DFT results

A freestanding sheet of thorium nitride iodide (ThNI) was studied in HISS+SOC, where its EA equals 2.5 eV.
Within MS-PBEl, NiCu₂Al(100) surface [I4̄m2] (t_film = 9.1 Å) (remark: doubtful: it includes the strain energy of another functional's geometry) is found to have a surface energy γ of 1.9 J/m2.
Within DFT-PBEsol, In2AlAs2Sb [Cm] (remark: doubtful: the gap is so narrow that the bands may be crossed or inverted) is found to have a calculated bandgap of 0.0 eV.
A neutral N vacancy (Vac_N) (next to 3 Hf and 3 Nb) in HfNb₂VN₄ [P3m1] (vs. pure elements, 32 atoms/cell) was studied in DFT-PBEsol, where its E_f equals 3.5 eV.
Within hybrid DFT (HSE06), a neutral Pt-on-In antisite (Pt_In) (4-fold site) in ScPtIn₂ [C2/m] (vs. pure elements, 32 atoms/cell) (remark: doubtful: it includes the strain energy of another functional's geometry) is found to have an E_f of -0.6 eV.
Within WC, Y2CuAgSe4 [Pm] is found to have a hole effective mass (harmonic mean over directions) of 0.374 m_e.
Rh substituting for Si in Zn2SiO4 [I-42d] (1 in 6) was studied in DFT-PBEsol, where its substitutional energy equals 9.3 eV.
Within hybrid DFT (HSE06), a Te-on-Ga substitution (Te_Ga) (site 1 of 2) in hexagonal gallium sesquisulfide [P6₁] (substitution level 1/12) (remark: doubtful: it includes the strain energy of another functional's geometry) is found to have a substitutional energy of 3.5 eV.
A neutral He interstitial in Rb2VBr6 [Fm-3m] (36-atom cell) was studied in DFT (r2SCAN), where its average DOS within approximately ±0.4 eV of the Fermi level equals 0.438 states/eV per atom, its spin polarization P close to the Fermi level equals 96.86 %, its net magnetic moment of the simulation cell (spin only) equals 4.002 μB and its highest spin moment of any atom equals 1.228 μB.
A neutral Hf vacancy (V_Hf) (site 2 of 4) in Hf₄Ti₂CN₅ [P1] (vs. pure elements, 24 atoms/cell) was studied in MACE-MPA-0 (machine-learned potential), where its E_f equals 3.2 eV.
Within DFT-PBEsol, the neutral Bi self-interstitial (Biᵢ) in BaRhBiO₆ [P312] (vs. pure elements, 27 atoms/cell) is found to have an E_f of -2.1 eV.
Within DFT (r2SCAN), SrLaTeSe [R3m] is found to have a length of lattice vector a of 4.471 Å and a c-axis length of 22.46 Å.
B2 iron monosilicide(110) surface (t_film = 9.7 Å) was studied in HISS, where its average DOS within approximately ±0.2 eV of the Fermi level equals 0.177 states/eV per atom.
LiLaAg₂P₂ [P3̄m1] was studied in PET-OMAD-S (machine-learned potential), where its heat of formation equals -0.7 eV/atom.
Cd₆SSe₂Te₃ [P4̄m2] was studied in PBEsol+D3, where its calculated largest energy gap near the Fermi level equals 0.292 eV and its calculated energy gap between occupied and unoccupied states equals 0.292 eV.
Zr₄N [Cmce] was studied in MS-B86bl, where its average DOS within approximately ±0.2 eV of the Fermi level equals 0.714 states/eV per atom.
Within r2SCAN+rVV10, a neutral Ga vacancy (V_Ga) in Zn₃GaAlN₄ [Cc] (vs. pure elements, 36 atoms/cell) is found to have an E_f of 6.4 eV.
Mg substituting for Ge (site 2 of 3) in IrGe4 [P3121] (1 in 24) was studied in DFT-PBEsol, where its substitutional energy equals 0.4 eV.
Within r2SCAN+SOC, V₈Sn(101) surface [I4/mmm] (t_film = 5.8 Å) is found to have an average DOS within approximately ±0.2 eV of the Fermi level of 1.295 states/eV per atom.
An Al-on-Si substitution (Al_Si) (site 4 of 7) in Si₇C₃ [Cm] (substitution level 1/21) was studied in DFT (LDA) (remark: doubtful: it includes the strain energy of another functional's geometry), where its substitutional energy equals -0.3 eV.
Ga₃AlTeSe₃ [P3m1] was studied in HSE06+D3(BJ), where its calculated largest energy gap near the Fermi level equals 1.393 eV and its calculated energy gap between occupied and unoccupied states equals 1.393 eV.
Within r2SCAN+rVV10, Ag₂SiSe₃(010) surface [P2₁/c] (t_film = 6.9 Å) (remark: doubtful: it includes the strain energy of another functional's geometry) is found to have a surface energy γ of 0.4 J/m2.
An Ag-on-Mn substitution (Ag_Mn) in β-Mn₃Al₉Si (substitution level 1/6) was studied in hybrid DFT (HSE06) (remark: doubtful: the moment doesn't fit the electron count, so bands are partly filled on this k-mesh), where its calculated energy gap between occupied and unoccupied states equals 0.000 eV, its net magnetic moment of the simulation cell (spin only) equals 9.25 μB and its highest spin moment of any atom equals 2.728 μB.
Within PET-OMat-S+D3(BJ) (machine-learned potential), a neutral Sb-on-In antisite (Sb_In) (site 2 of 3) in In₅Al₂Sb₇ [P1] (vs. pure elements, 42 atoms/cell) is found to have an E_f of 1.3 eV.
The (101) surface of Tl2PtCl4Br2 [I4/mmm] (22.8 Å film) was studied in HISS, where its calculated smallest direct gap equals 3.249 eV.
A neutral Ir vacancy (V_Ir) in Ti₃Ir [Fm3̄m] (supercell size: 32 atoms, chemical potential limit: Ir-rich) was studied in r2SCAN+rVV10, where its E_f equals 5.5 eV.
Within hybrid DFT (HSE06), Rb₂P₂MnS₆ [P2₁/c] is found to have a calculated bandgap of 3.3 eV.
Within HISS, a neutral In vacancy (V_In) in Zr₆InAl [Pm3̄] (32-atom host supercell) is found to have an average DOS within approximately ±0.4 eV of the Fermi level of 0.901 states/eV per atom.
Within rVV10, a neutral Ti-on-Mo antisite in WTiMo2S8 [Imm2] (24-atom cell) is found to have an average DOS within approximately ±0.4 eV of the Fermi level of 0.544 states/eV per atom.
Within DFT (r2SCAN), Na₂AuSb [Cmcm] is found to have a length of lattice vector a of 9.245 Å, a unit-cell parameter b of 7.541 Å and a c-axis length of 5.873 Å. As measured, it has a = 9.279, b = 7.562, c = 5.841 Å (diffraction, on the paper's own axes).
Within rVV10, the neutral Mo self-interstitial (Moᵢ) in WMo₃S₆Te₂ [P6̄m2] (36-atom host supercell) (remark: doubtful: the moment doesn't fit the electron count, so bands are partly filled on this k-mesh) is found to have a net magnetic moment of the simulation cell (spin only) of 0.508 μB and a highest spin moment of any atom of 0.136 μB.
Within DFT (r2SCAN), a Ni-on-Pd substitution (Ni_Pd) in BaPdCuGa₂ [Cmme] (substitution level 1/6) is found to have a length of lattice vector a of 6.171 Å, a unit-cell parameter b of 6.200 Å, a c-axis length of 11.03 Å, an avg. dopant–NN distance (4 neighbors) of 2.396 Å and a relative change in volume per atom of -0.218 %.